| Crystal | Symmetry | Case | Functional | Computed band gap [eV] | observed |
|---|---|---|---|---|---|
| ScAl2CON | R-3m | - | GW (G₀W₀@HSE06) | 1.64 | - |
| Li3Fe5O8 | C2/m | - | r2SCAN+U | 0.39 | - |
| CsYMgF6 | Imma | - | HSE06 hybrid DFT | 8.13 | - |
| MnB4 | Immm | - | r2SCAN meta-GGA | 0.00 | - |
| BaTiO3 | P63/mmc | - | HSE06 hybrid DFT | 3.30 | BaTiO3 (P4mm): band gap 3.1 eV (undoped, approximate) |
| NbI5 | P-1 | - | HSE06 hybrid DFT | 1.30 | NbI5 (phase not stated): band gap 1.0 eV |
| tetragonal Ruddlesden-Popper Sr3Hf2O7 | I4/mmm | no spin | DFT (PBE) | 3.68 | - |
| aragonite-type AmBO3 | - | - | HSE06 hybrid DFT | 3.42 | - |
| V2AsF3 | I4/mmm | - | r2SCAN+U | 0.00 | - |
| Lu4Ag3F15 | P-6 | - | HSE06 hybrid DFT | 4.74 | - |
| RbAuTe | Pnma | - | r2SCAN+rVV10 | 1.85 | - |
| Na2Tl2SI2 | I4/mmm | - | DD-RSH-CAM with spin-orbit coupling | 3.06 | - |
| CdCN2 | R-3m | - | r2SCAN meta-GGA | 2.78 | - |
| pyrochlore La2Hf2O7 | Fd-3m | - | HSE06 hybrid DFT | 5.96 | La2Hf2O7 (Fd-3m): band gap 5.6 eV (film, photoconductivity) |
| RbAuS | Cmcm | - | HSE06 hybrid DFT | 2.94 | - |
| Na4AsI | P4/mmm | - | HSE06 hybrid DFT | 1.12 | - |
| NaSbO3 | Fd-3m | - | r2SCAN meta-GGA | 2.48 | NaSbO3 (ilmenite, R-3): band gap 3.6 eV |
| NiFe2WN4 | I-42m | - | r2SCAN meta-GGA | 0.00 | - |
| Cu2ICl | P-4m2 | - | r2SCAN+rVV10 | 1.15 | - |
| Nb7Rh | I4/mcm | - | DFT (PBE) | 0.00 | - |
| CsPaF6 | P63/mmc | - | HSE06 hybrid DFT | 6.89 | - |
| K4HgP2 | R-3m | - | r2SCAN+rVV10 | 1.28 | - |
| orthorhombic LaScO3 | Pnma | - | HSE06 hybrid DFT | 5.85 | band gap 6.0 eV (onset of optical conductivity) |
| Y3Mg2N4Cl | P3m1 | - | HSE06 hybrid DFT | 1.99 | - |